DFT results

HSE06 predicts that BaLaS2F (P4/nmm) has a calculated Eg^dir of 1.327 eV. HSE12s gives the (11-20) KCuSe surface (P63/mmc) (t_film = 8.2 Å) a calculated Eg^dir of 2.532 eV. HSE06 gives RbK2Bi (P-6m2) a calculated Eg^dir of 0.460 eV. HSE03 predicts that the (110) SrYAgSSe2 surface (Cmcm) (t_film = 3.9 Å) has a calculated Eg^dir of 1.843 eV. rev-vdW-DF2 gives the (100) surface of CdZn4SeTe4 (Imm2) (4.3 Å film) a calculated Eg^dir of 2.353 eV. HSE06 gives the (110) surface of Pb4CdS5 (I4) (19.4 Å film) a calculated Eg^dir of 1.808 eV. r2SCAN+SOC gives the (010) ZrPdGe surface (P21/m) (t_film = 3.9 Å) a calculated Eg^dir of 0.213 eV. HSE06 gives the (11-20) ordered Mg0.25Cd0.75Se0.25Te0.75 surface (P3m1) (t_film = 9.0 Å) a calculated Eg^dir of 2.505 eV. Measurements on In0.8Ga0.2N (alloy, P63mc) find a band gap of 0.98 eV (film, 10 K, photoluminescence). LDA gives the (100) ordered In0.8Ga0.2N surface (Imm2) (t_film = 3.4 Å) a calculated Eg^dir of 1.740 eV. HSE06 gives the (11-20) FrNbF6 surface (R-3) (t_film = 8.1 Å) a calculated Eg^dir of 7.664 eV. HSE06 gives RbTlO (C2/m) a calculated Eg^dir of 2.478 eV. HISS predicts that ordered MgGe0.5Si0.5O3 (P21/c) has a calculated Eg^dir of 7.478 eV. LDA predicts that the (11-20) ordered Mg0.25Zn0.75S0.75Se0.25 surface (P3m1) (t_film = 3.9 Å) has a calculated Eg^dir of 3.097 eV. BEEF-vdW gives the (100) surface of Al5P2As3 (C2) (8.8 Å film) a calculated Eg^dir of 0.681 eV. HSE06 gives the (100) surface of Rb5ClI4 (Immm) (10.0 Å film) a calculated Eg^dir of 4.439 eV. HSE06 gives a (100) film of BeTl2SiTe4 (about 8 Å thick (on the ordered crystal's own axes), with Se for the outermost Te) a calculated Eg^dir of 1.302 eV.